When CaMg2Sb2 in P-3m1 is calculated with DFT-HSE06, the computed energy band gap is 1.3 eV.

We ran DFT-r2SCAN on NaW2O6 in P4/mmm and found that its crystallographic density D_x is 7.17 g/cm3, its signed distance to the hull of all other phases (positive above) is 0 meV per atom, its cohesive energy (E_coh) is 6.12 eV atom⁻¹ and its N(E_F) is 0.16 per eV per atom.

Experimentally, NaBF4 (Cmcm) has a volume of 12.11 Å³/atom (diffraction). We ran DFT-PBE on NaBF4 (sodium borofluoride) in C2221 and found that its average volume per atom is 22 Å³/atom.

When NiRh2Te4 in Fd-3m is calculated with DFT-PBE, the ΔH_f is -0.4 eV atom⁻¹.

We ran DFT-r2SCAN on K2CuAlSb2 in Ibam and found that its ΔH_f is -0.4 eV atom⁻¹.

We ran DFT-r2SCAN on Mn2BiSb in P63/mmc and found that its total magnetic moment per atom is 2.0 μB per atom.

We ran DFT-r2SCAN on LaNiC2 (lanthanum nickel dicarbide) in I41md and found that its rigidity modulus is 55 GPa and its E-modulus is 146 GPa.

When ScNi4Sn in F-43m is calculated with DFT-r2SCAN, the bulk modulus B is 167 GPa.

When BeB2O4 in Cc (without spin polarization) is calculated with DFT-r2SCAN, the bulk modulus B is 238 GPa.

We ran DFT-r2SCAN on CuFe3S5 in P1 and found that its average volume per atom is 20 Å³/atom.

Experimentally, FeO (Fm-3m) has an ordered moment of 4.03 μB (for Fe, for the composition Fe₀.₉₉O, at 8 K, by neutron diffraction, on a powder). We ran r²SCAN+U on FeO (iron monoxide) in Cmcm and found that its largest local moment is 3.44 μB, its saturation magnetization is 0.00 T and its lowest energy among non-FM spin configurations, referenced to FM is -48 meV per magnetic atom.

When TiCd in Pm-3m (without spin polarization) is calculated with DFT-r2SCAN, the computed energy band gap is 0.0 eV.

When NaAsSeS in Cc is calculated with DFT-r2SCAN, the ΔH_f is -0.7 eV atom⁻¹.

When KAlSe2 in C2/c is calculated with r²SCANh, the computed energy band gap is 3.7 eV.

When MnHPO4 in Cc is calculated with r²SCAN+U, the ΔH_f is -2.2 eV atom⁻¹.

When Tl2MgZrSe4 in I-42m is calculated with r²SCAN+rVV10, the average volume per atom is 28 Å³/atom.